DFT results

Zr2AuC (Cmcm), (001) surface, 9.3 Å film
functional: DFT (PBEsol)
calculated energy gap: 0.00 eV

(1 0 0)-oriented tetragonal Zr2AuAg surface (#139), 8.5 Å thin film
functional: HISS
calculated energy gap: 0.00 eV

Ca2B2SiO7 (P-421m), (100) surface, 10.6 Å film
functional: HSEsol
calculated energy gap: 6.18 eV

rhombohedral YInSe3 (#160), 2D sheet, layer count 1
functional: HISS
calculated energy gap: 1.45 eV

Pt2Ag, (11-20)-oriented slab, around 12 Å thick, {110} surface in the parent cubic setting, substitutional Au on the outermost Ag sites
functional: DFT (r2SCAN)
calculated energy gap: 0.00 eV

monoclinic Cs4Pb4I3Cl9 (#6)
functional: r2SCAN0
calculated energy gap: 4.39 eV

(1 0 0)-oriented tetragonal SrRuGe3 surface (#107), 13.3 Å thin film
functional: vdW-DF-cx
calculated energy gap: 0.00 eV

MgLaCuZn (F-43m), (110) surface, 12.2 Å film
functional: hybrid DFT (HSE06)
calculated energy gap: 0.00 eV

Ba2GeO4 (I4/mmm), (001) surface, 6.5 Å film
functional: HSEsol
calculated energy gap: 3.18 eV

AuZn (P213), (001) surface, 7.5 Å film
functional: HISS+SOC
calculated energy gap: 0.00 eV
lab value: bulk AuZn (CsCl type, Pm-3m): band gap 0 eV (a metal, no gap)

monoclinic Sc6Sb5Se (#12)
functional: SOGGA
calculated energy gap: 0.00 eV

(1 1 0)-oriented monoclinic strontium pyrovanadate surface (#12), 17.6 Å thin film
functional: DFT (PBEsol)
calculated energy gap: 3.25 eV
lab value: bulk Sr2V2O7 (P-1): band gap 2.97 eV (powder, UV-visible absorption edge)

SrS2O6 (R3), sheet, 2 layers
functional: N12-SX
remark: doubtful: the cells may differ in a second way, such as a distortion that only some of them made, so their differences needn't come from the stated change
calculated energy gap: 7.53 eV

(1 0 0)-oriented tetragonal ScGeSe surface (#129), 11.0 Å thin film
functional: hybrid DFT (HSE06)
calculated energy gap: 0.00 eV

orthorhombic Y3AlN (#63)
functional: HSEsol
calculated energy gap: 0.00 eV

(1 1 0)-oriented cubic NaCaCoH6 surface (#216), 4.9 Å thin film
functional: DFT (PBEsol)
calculated energy gap: 2.30 eV

Nb5Se4 (I4/m)
functional: HSE03
calculated energy gap: 0.00 eV
lab value: band gap 0 eV (a metal, no gap)

RhAu4, (101)-oriented slab, around 10 Å thick, {531} surface in the parent cubic setting, substitutional Ag on the outermost Au sites
functional: hybrid DFT (HSE06)
calculated energy gap: 0.00 eV

Mg2Y3In (P4/mmm), (110) surface, 5.3 Å film
functional: AM05
calculated energy gap: 0.00 eV

IrCo2Pt (R-3m), (11-20) surface, 6.6 Å film
functional: hybrid DFT (HSE06)
calculated energy gap: 0.00 eV

Rb2MnCu2Te4, (110) film, about 8 Å thick (on the ordered crystal's own axes)
functional: PBEsol+DMFT
calculated energy gap: 0.00 eV

(0 0 1)-oriented trirutile-type MgBi2O6 surface, 14.7 Å thin film
functional: hybrid DFT (HSE06)
calculated energy gap: 1.67 eV
lab value: bulk MgBi2O6 (P42/mnm): optical gap 1.61 eV (diffuse reflectance)

cubic ScAgCuIn (#216)
functional: DFT (r2SCAN)
calculated energy gap: 0.00 eV

monoclinic SbSe2 (#12), 2D sheet, N = 4 layers
functional: HSE06+D3
calculated energy gap: 1.32 eV